Calculated properties

[rigid-ion Morse (force field)] magnesium metagermanate ilmenite, (0001) surface plane, film 4.6 angstroms in thickness: surface energy = 1.19 J/m2
[rev-vdW-DF2] GST124 (R3̄m), aluminum-for-germanium substitution (Al(Ge)), 1-in-4 replacement (remark: doubtful: it includes the strain energy of another functional's geometry): substitution energy E_sub = -0.75 eV
[PBEsol+D3(BJ)] AlGaP₂ (P4̄m2): frequency of the highest optical mode at Γ in the computed cell = 450.2 cm⁻¹, E_mix (ref. GaP and AlP, both F4̄3m) = 4.392 meV per atom
[MACE-MPA-0 (machine-learned potential)] ScBi₂AlO₆ (R3): frequency of the highest optical mode at Γ in the computed cell = 578.0 cm⁻¹
[DFT (PBEsol)] CsSeO4 (I41/amd), (001) surface, 3.6 Å film: near-Fermi-level density of states (DOS, window half-width ≈ 0.2 eV) = 1.548 states/eV per atom
[DFT (PBE)] K₂NaCl₃ (P3̄m1), neutral potassium self-interstitial (Kᵢ), 24-atom supercell under -1.2% (0001) biaxial strain ({111} of the parent cubic lattice): maximum host-atom displacement Δr_max = 2.685 Å
[DFT (PBEsol)] WMo₂S₃Se₃ (Cm), two-dimensional (2D) nanosheet, N = 2 layers (remark: doubtful): VBM depth below vacuum = 4.93 eV
[DFT (PBEsol)] GeSi3 (P3m1): theoretical width of the largest electronic gap close to EF = 0.275 eV, theoretical E_gap (HOMO-LUMO) = 0.275 eV
[PW91] SnSi2Ge3 (P3m1): near-Fermi-level density of states (DOS, window half-width ≈ 0.4 eV) = 0.081 states/eV per atom
[DFT (r2SCAN)] Ti2CoNiSi2 (P21/m): atomic volume = 12.9 Å³/atom
[DFT (LDA)] KMn₂As₂ (I4/mmm): largest local spin magnetic moment μ_spin = 3.424 Bohr magnetons
[DFT (PBEsol)] Ge2PbC3 (P3m1), neutral C vacancy (site 2 of 3), 24-atom cell, from the pure elements: ΔEf = -2.46 eV
[DFT (PBE)] Ga2TeS, sheet: avg. NN distance rNN = 2.460 Å, vertical distance between the top and bottom atoms = 5.201 Å, lattice constant a = 3.905 Å, b-axis length = 22.86 Å, mean bond length at the S site for 3-fold coordination = 2.410 Å
[DFT (r2SCAN)] Ni3Sn4 (C2/m): formation energy = -0.18 eV atom⁻¹; vs measured: formation enthalpy = -168 kJ/mol (solution calorimetry in liquid tin)
[PBE+D3(BJ)] zinc-blende ZnS, chlorine-for-sulfur substitution (Cl(S)), 1-in-16 replacement (remark: doubtful: it includes the strain energy of another functional's geometry): substitution energy E_sub = 1.86 eV
[DFT (PBE)] TiCo₆Si₂Ge₄ (P6̄m2): near-Fermi-level density of states (DOS, window half-width ≈ 0.4 eV) = 0.778 states/eV per atom, E_mix (ref. TiCo₆Ge₆ and TiCo₆Si₆, both P6/mmm) = 1.067 meV per atom
[DFT (PBEsol)] Ti₃Fe₅ (Im3̄m), cobalt-for-titanium substitution (Co(Ti)), 8.33% Co substitution: near-Fermi-level density of states (DOS, window half-width ≈ 0.4 eV) = 0.720 states/eV per atom, spin polarisation near the Fermi level = 1.94 %, net spin magnetization integrated over the cell = 23.69 Bohr magnetons, largest local spin magnetic moment μ_spin = 2.443 Bohr magnetons
[AM05] ε-tantalum nitride (P6̄2m), (101̄0) surface plane, film 7.5 angstroms in thickness: WF = 3.85 eV; vs measured: TaN (phase not stated): work function = 4.3 eV (film, approximate, gate metal)
[HSE06@PBE] Hf₂GeSiO₈ (I4̄): theoretical width of the largest electronic gap close to EF = 6.366 eV, theoretical E_gap (HOMO-LUMO) = 6.366 eV
[DFT (r2SCAN)] Ga₄ScAlN₆ (Cm), sulfur-for-nitrogen substitution (S(N)) (site 2 of 6), 1-in-18 replacement: lattice constant a = 12.01 Å, b-axis length = 3.238 Å, lattice constant c = 7.752 Å, ⟨dNN⟩ (dopant site, 4-fold coordination) = 2.329 Å, change in average atomic volume = 3.756 %
[MS2] Ga₃P₂As (P3m1), (112̄0) surface plane, film 5.8 angstroms in thickness: conduction band minimum below the vacuum level = 5.05 eV
[MACE-MPA-0 (machine-learned potential)] TaCr₂ (P6₃/mmc): atomic volume = 14.0 Å³/atom; vs measured: volume = 14.11 Å³/atom (diffraction)
[r2SCAN+D4] Li₄AgCuSb₂ (R3m): formation energy = -0.48 eV atom⁻¹
[mBJ] GaAl₄P₄As (Cm), neutral aluminum vacancy (V(Al)) (site 1 of 4), 30-site supercell: theoretical width of the largest electronic gap close to EF = 1.298 eV, theoretical E_gap (HOMO-LUMO) = 0.267 eV
[r2SCAN+rVV10] BiSbTe₃ (R3m), two-dimensional (2D) nanosheet, N = 2 layers (remark: doubtful): VBM depth below vacuum = 4.86 eV
[PBE+D3(BJ)] In₂GaP₂As (Imm2), (010) surface plane, film 8.3 angstroms in thickness (remark: doubtful: it includes the strain energy of another functional's geometry): surface energy = 0.77 J/m2
[DFT (PBEsol)] SnZnSeTe (R3m), (112̄0) surface plane, film 6.1 angstroms in thickness: conduction band minimum below the vacuum level = 4.35 eV
[rev-vdW-DF2] W₂Mo₂S₃Te₅ (Pm), neutral antisite tellurium on the sulfur sublattice (Te(S)) (site 2 of 3), 24 atoms per supercell, pure elements as reference: ΔEf = 1.18 eV
[r2SCAN+rVV10] diruthenium phosphide (Fm3̄m), (111) surface plane, film 9.5 angstroms in thickness: near-Fermi-level density of states (DOS, window half-width ≈ 0.2 eV) = 1.254 states/eV per atom
[hybrid DFT (HSE06)] TaNbP₂ (Pc), (010) surface plane, film 4.7 angstroms in thickness: theoretical band gap = 0.00 eV
[DFT (PBEsol)] CaAgP (P6̄2m) (remark: doubtful): arithmetic mean of the Voigt and Reuss shear moduli = 47.59 GPa, isotropic Young's modulus in the Voigt–Reuss–Hill (VRH) scheme = 118.6 GPa, single-crystal elastic constant C11 = 137.0 GPa, single-crystal elastic constant C12 = 44.33 GPa, single-crystal elastic constant C13 = 49.84 GPa, single-crystal elastic constant C33 = 139.7 GPa
[PET-OMat-S+D3(BJ) (machine-learned potential)] HfZrCl₈ (P2): atomic volume = 27.5 Å³/atom